DFT results

* ordered Mg$_{0.5}$Zn$_{0.5}$O in P3m1, trigonal, under an applied pressure of 2.5 GPa: MACE-MPA-0 (machine-learned potential) volume 12 Å³ per atom
* Ge5Si9 in R3m, +0.5% biaxial strain in the (10-10) plane: GGA-PBEsol volume 21 Å³ per atom
* CaMnSe$_{2}$ in I4$_{1}$/amd, tetragonal: GGA-PBE Voigt–Reuss–Hill shear modulus 30.14 GPa, E$_{Hill}$ 76.72 GPa, Poisson's ratio (Voigt–Reuss–Hill average) 0.273, polycrystalline longitudinal sound velocity 4.604 km/s, isotropic aggregate V$_{S}$ 2.573 km/s
* LiNbO3 in C2/m: GGA-PBE volume 13 Å³ per atom [expt.: LiNbO3 (R3c): volume = 10.63 Å³/atom (293 K, diffraction)]